First-principles data

Crystal; Symmetry; Case; measured; Functional; Remark; Result
orthorhombic FeCo2Sn3; Pmma; -; -; DFT (PBEsol); -; "density of states N(E) averaged over approximately E_F ± 0.4 eV 0.925 states/eV per atom; spin polarization P close to the Fermi level -26.48 %; largest on-site spin moment 1.706 μB"
rhombohedral NiSb2Te4; R-3m; nanosheet, 2L; -; rev-vdW-DF2; -; density of states N(E) averaged over approximately E_F ± 0.2 eV 0.675 states/eV per atom
trigonal ordered In0.5Ga0.5Sb; P3m1; -; -; DFT (r2SCAN); -; heat of formation -0.20 eV atom⁻¹
monoclinic ordered Ge2.5Si0.5N4; Pm; Ga incorporated on the Ge sublattice (GaGe) (site 1 of 5), substituted fraction x = 1/10; -; SevenNet-l3i5 (machine-learned potential); -; substitutional energy 0.70 eV
CdO; F-43m; (110) surface, 5.4 Å film; CdO (Fm-3m): mean surface energy 0.5 J/m² (rough surface enthalpy from heat of dissolution of powder, heat of solution calorimetry); rSCAN; doubtful: it includes the strain energy of another functional's geometry; surface energy σ 0.93 J/m^2
(100)-oriented monoclinic Ga2O3 surface; -; 11.9 Å thick layer; -; DFT (PBEsol); -; surface energy σ 0.59 J/m^2
beta-Si3N4; -; O incorporated on the N sublattice (ON) (site 2 of 2), x_O = 4.17%; -; DFT (PBE); doubtful; "total spin magnetic moment of the cell 0.423 μB; largest on-site spin moment 0.020 μB"
tetragonal Tl4InGa3Se8; P-42m; -; -; DFT (r2SCAN); -; "density 6.751 g/cm^3; mean nearest-neighbor separation 2.665 Å; length of lattice vector a 8.149 Å; unit-cell edge length c 6.569 Å; average distance from In to its 4 nearest neighbors 2.603 Å; average distance from Ga to its 4 nearest neighbors 2.447 Å"
Mo2SSe3; P-6m2; neutral Se-on-Mo antisite (site 2 of 3), 36-atom cell, from the pure elements; -; r2SCAN+D3(BJ); -; E_f 5.50 eV
(100)-oriented orthorhombic LiC surface; Immm; 5.4 Å thick layer; -; HSE06@PBE; -; ionisation energy 6.79 eV
hexagonal Mn3Ir; P6_3/mmc; -; -; DFT (PBEsol); -; density of states N(E) averaged over approximately E_F ± 0.2 eV 1.054 states/eV per atom
(010)-oriented orthorhombic TiSnO4 surface; Cmmm; 10.1 Å thick layer; -; DFT (PBE); -; ionisation energy 7.11 eV
PtPdGe2; Pmn21; (100) surface, 5.5 Å film; -; DFT (PBE); -; work function Φ 4.53 eV
orthorhombic ordered WGe0.75Si1.25; Amm2; neutral W-site vacancy (VW) (next to 6 Ge and 4 Si), 24-atom host supercell, chemical potentials taken from the elemental phases; -; DFT (PBEsol); -; E_f 2.63 eV
(100)-oriented D022 VPd3 surface; I4/mmm; 7.6 Å thick layer; -; PBE+rVV10L; -; total magnetic moment per atom 0.24 Bohr magnetons per atom
hexagonal BN; P-6m2; nanosheet, 5L; -; DFT (r2SCAN); -; hole effective mass m_h* harmonically averaged over directions 2.578 mₑ
Sr8Pt3Au5As8; Amm2; -; -; DFT (PBE); doubtful; "density of states N(E) averaged over approximately E_F ± 0.4 eV 0.241 states/eV per atom; energy relative to the composition-weighted average of SrPtAs and SrAuAs in their P63/mmc forms -6.354 meV/atom"
monoclinic PbSnTe2; C2/m; -; -; DFT (PBE); -; minimum distance between any two atoms 3.209 Å
MoSTe; P-3m1; As substituting for S, 1 in 8; -; PBE+D3(BJ); -; substitutional energy 1.54 eV
(11-20)-oriented rhombohedral MgZnSSe surface; R3m; 6.0 Å thick layer; -; DFT (r2SCAN); doubtful: it includes the strain energy of another functional's geometry; surface energy σ 0.54 J/m^2
cubic Au; Im-3m; substitutional Cu dopant (CuAu), substituted fraction x = 1/32; -; DFT (PBEsol); -; substitutional energy 0.02 eV
monoclinic ordered CdSe0.25Te0.75; Pm; -; -; DFT (PBEsol); -; average volume per atom 32.6 Å³ per atom
orthorhombic CsO3Cl; Pmn2_1; -; CsO3Cl (R3m): volume 19.67 Å³/atom (298 K, diffraction); DFT (PBE); -; average volume per atom 21.3 Å³ per atom
In3P2Sb; Imm2; (010) surface, 19.3 Å film; -; DFT (r2SCAN); -; surface energy σ 0.70 J/m^2
CsCl-type LiPd; Pm-3m; -; -; revPBE; -; heat of formation -0.41 eV atom⁻¹
YTeF; R-3m; (11-20) surface, 4.1 Å film; -; DFT (PBEsol); -; surface energy σ 0.38 J/m^2
(110)-oriented tetragonal Ru2CoPtAl4 surface; P4/mmm; 8.4 Å thick layer; -; DFT (PBEsol); -; "mean nearest-neighbor separation 2.502 Å; film thickness measured between the outermost atomic centers 6.511 Å; minimum distance between any two atoms 2.392 Å"
MnP-type PdGe; Pnma; neutral Ge vacancy, 32-atom cell; -; DFT (r2SCAN); -; density of states N(E) averaged over approximately E_F ± 0.4 eV 0.282 states/eV per atom
GeO2; P43212; -; GeO2 (P3121): formation enthalpy -550 kJ/mol, or -1.9 eV/atom (298 K, thermochemical tables); DFT (PBEsol); -; heat of formation -1.65 eV atom⁻¹
TaW2N3; P-6m2; neutral W vacancy, 24-atom cell; -; DFT-LDA; -; density of states N(E) averaged over approximately E_F ± 0.4 eV 0.251 states/eV per atom
monoclinic TaV3O8; C2/m; -; -; DFT (PBE); -; total magnetic moment per atom 0.33 Bohr magnetons per atom
fluorite CaF2; -; In incorporated on the Ca sublattice (InCa), substituted fraction x = 1/8; -; DFT (r2SCAN); doubtful; "total spin magnetic moment of the cell 1 μB; largest on-site spin moment 0.286 μB"